ordered Mg0.5Cd0.5Te (I-42d) was studied in PBEsol, where its cell volume per atom equals 33.8 Å^3/atom.
Within MACE-MPA-0 (machine-learned potential), In3P2As (I-4m2) is found to have a cell volume per atom of 27.6 Å^3/atom.
Within LDA, ordered Sn0.5Ge0.5 (P3m1) ((0001) biaxial strain, ε = -1%) is found to have a cell volume per atom of 27.8 Å^3/atom.
WMo7N8 (Cm) was studied in PBE, where its cell volume per atom equals 10.1 Å^3/atom.
Within WC, ordered Sc0.8Al0.2N (Immm) ((001) biaxial strain, ε = +4.5%) is found to have a cell volume per atom of 11.5 Å^3/atom.
WHfSi2 (Pmc21) was studied in PBE, where its cell volume per atom equals 15.7 Å^3/atom.
NiWNb2Mo4 (P4/mmm) (+1.5% biaxial strain in the (001) plane) was studied in PET-MAD-S 1.6 (machine-learned potential), where its cell volume per atom equals 15.9 Å^3/atom.
Within PET-OMat-S (machine-learned potential), LiC (Immm) is found to have a cell volume per atom of 11.7 Å^3/atom. In experiments on it, the volume is 11.99 Å³/atom (diffraction).
Within Stillinger-Weber (force field), Cd7HgSe6Te2 (Amm2) is found to have a cell volume per atom of 29.2 Å^3/atom.
Within PET-MAD-S 1.6+D3(BJ) (machine-learned potential), Tl4Ga4S3Se5 (P3m1) (+1% biaxial strain in the (0001) plane) is found to have a cell volume per atom of 26.7 Å^3/atom.
Within PBEsol, Heusler TiNi2In ((001) biaxial strain, ε = +1.5%) is found to have a cell volume per atom of 13.9 Å^3/atom.
Within MS2, ZrCu2Hg (Fm-3m) is found to have a cell volume per atom of 15.7 Å^3/atom.
Within PET-OMat-S (machine-learned potential), InGaAl3P5 (Imm2) ((010) biaxial strain, ε = +2.4%) is found to have a cell volume per atom of 22.7 Å^3/atom.
Within PBE, Ba2CrNiO6 (P4/mmm) is found to have a cell volume per atom of 13.1 Å^3/atom.
Heusler TiAlRu2 (Fm-3m) was studied in PET-MAD-S 1.6 (machine-learned potential), where its cell volume per atom equals 13.9 Å^3/atom.
beta-quartz germanium oxide was studied in PET-OMat-S (machine-learned potential), where its cell volume per atom equals 16.8 Å^3/atom. In experiments on GeO2 (P42/mnm), the volume is 9.23 Å³/atom (diffraction).
Ge5SiN8 (Pm) was studied in PBE, where its cell volume per atom equals 12.5 Å^3/atom.
Within LDA, ordered Sc0.5Ga0.5N (P-4m2) is found to have a cell volume per atom of 12.6 Å^3/atom.
TaWSe4 (P-6m2) ((0001) biaxial strain, ε = +4.5%) was studied in rev-vdW-DF2, where its cell volume per atom equals 22.9 Å^3/atom.
LiBaScTeO6 (F-43m) was studied in SevenNet-l3i5 (machine-learned potential), where its cell volume per atom equals 12.6 Å^3/atom.
Within PBE+D3(BJ), Ag2HgSn (F-43m) is found to have a cell volume per atom of 20.8 Å^3/atom.
Within PBEsol, ordered ZnS0.25Se0.75 (P3m1) is found to have a cell volume per atom of 21.6 Å^3/atom.
Within PBEsol, Zr2TiWSi4 (Pmm2) is found to have a cell volume per atom of 16.2 Å^3/atom.
HfZrNb2O8 (P-4m2) (-3% biaxial strain in the (001) plane) was studied in PBE, where its cell volume per atom equals 10.6 Å^3/atom.